Simulation summary

We ran GGA-PBEsol on the (10-10) surface of YScN2 in R-3m (4.8 Å film) and found that its theoretical band gap Eg is 0.00 eV.

We ran HSE12s on WRh₃Al₂ in P4/mmm and found that its theoretical band gap Eg is 0.00 eV.

We ran HISS+SOC on the (010) surface of Pb4SnS4Se in Imm2 (5.9 Å film) and found that its theoretical band gap Eg is 1.83 eV.

We ran r²SCAN on the (11-20) surface of ZnAlSbTe in R3m (4.3 Å film) and found that its theoretical band gap Eg is 2.12 eV.

We ran HSE on the (100) surface of BaSr2Pd2 in Cmc21 (8.9 Å film) and found that its theoretical band gap Eg is 0.00 eV.

When the (010) face of Ag₂HgGeS₃Se in Cm (t_film = 15.9 Å) is calculated with HISS+SOC, the theoretical band gap Eg is 2.11 eV.

We ran GGA-PBEsol on the (112̄0) face of Ti₃VC₂Sb₂ in P3m1 (t_film = 6.4 Å) and found that its theoretical band gap Eg is 0.00 eV.

When MgCd2SSe2 in Immm is calculated with GGA-PBEsol (remark: doubtful: the gap is so narrow that the bands may be crossed or inverted), the theoretical band gap Eg is 0.14 eV.

We ran HISS on the (100) face of La₃Cu in Imm2 (t_film = 7.2 Å) and found that its theoretical band gap Eg is 0.00 eV.

When the (010) surface of GaTaO4 in Pbcn (11.6 Å film) is calculated with HSE, the theoretical band gap Eg is 4.83 eV. Experiment gives bulk GaTaO4 (P2/c) a band gap of 4.61 eV (powder, diffuse reflectance).

We ran PBEsol+SOC on the (100) surface of RuCo2CuAl4 in I4/mmm (3.9 Å film) and found that its theoretical band gap Eg is 0.00 eV.

When the (101) face of Mn₂Co₄Ga₂C in I4/mmm (t_film = 12.6 Å) is calculated with HSE, the theoretical band gap Eg is 0.00 eV.

When the (100) face of Rb₂AgPS₄ in P1̄ (t_film = 11.5 Å) is calculated with HSE, the theoretical band gap Eg is 3.39 eV. In the lab, bulk Rb2AgPS4 (P-1) shows a band gap of 2.6 eV (298 K, diffuse reflectance).

We ran HSE12s on MgScAu2 in Fm-3m and found that its theoretical band gap Eg is 0.00 eV.

When the (010) face of BaSnS₃ in Pnma (t_film = 7.9 Å) is calculated with HSEsol, the theoretical band gap Eg is 2.38 eV.

When the (001) face of Pd₆NiIn₅ in Immm (t_film = 6.5 Å) is calculated with LDA, the theoretical band gap Eg is 0.00 eV.

We ran HSE on the (0001) face of BaMg₃ in P6₃/mmc (t_film = 8.1 Å) and found that its theoretical band gap Eg is 0.00 eV.

When a (100) slab of CaZn₂GaSi (film thickness ~8 Å, plane indexed on the ordered lattice) is calculated with OFR2, the theoretical band gap Eg is 0.00 eV.

When Cu4CrFeSn2S8 in I-4m2 is calculated with PBEsol+DMFT, the theoretical band gap Eg is 0.00 eV.

When the (112̄0) face of BaPtTe in P6₃/mmc (t_film = 6.9 Å) is calculated with HSE12, the theoretical band gap Eg is 1.30 eV.

We ran HSE on the (010) face of Ca₂AlSi in Amm2 (t_film = 19.9 Å) and found that its theoretical band gap Eg is 0.00 eV.

When La₃AgAl₃Ge₂ in P6̄2m is calculated with r²SCAN+SOC, the theoretical band gap Eg is 0.00 eV.

When the (100) face of LaPdAgSn₂ in P4/nmm (t_film = 9.1 Å) is calculated with HISS, the theoretical band gap Eg is 0.00 eV.

When a (100) slab of Zn₂InAl₂ (film thickness ~10 Å, plane indexed on the ordered lattice) is calculated with HSE, the theoretical band gap Eg is 0.00 eV.

When the (100) face of Ni₃Fe in P4/nmm (t_film = 4.9 Å) is calculated with HSE, the theoretical band gap Eg is 0.00 eV.

We ran HSEsol on La5Ag3 in P4/mmm and found that its theoretical band gap Eg is 0.00 eV.

We ran HSEsol on SrCo₂N₂ in I4/mcm and found that its theoretical band gap Eg is 0.00 eV.

We ran GGA-PBEsol on the (100) face of Ir₂Co in C2/m (t_film = 9.3 Å) and found that its theoretical band gap Eg is 0.00 eV.

When CoNiAl₂ in P4/mmm is calculated with HSE, the theoretical band gap Eg is 0.00 eV.

When the (100) face of Ba₂InO₃F in P4/nmm (t_film = 8.3 Å) is calculated with sX-LDA, the theoretical band gap Eg is 2.53 eV. When bulk Ba2InO3F (P4/nmm) is measured, the band gap is 4.28 eV (powder, diffuse reflectance).

When Hf2Rh2Au in P4/mbm is calculated with HSE12, the theoretical band gap Eg is 0.00 eV.

We ran HSE on the (100) face of Fr₄RbBr₅ in Immm (t_film = 5.1 Å) and found that its theoretical band gap Eg is 4.82 eV.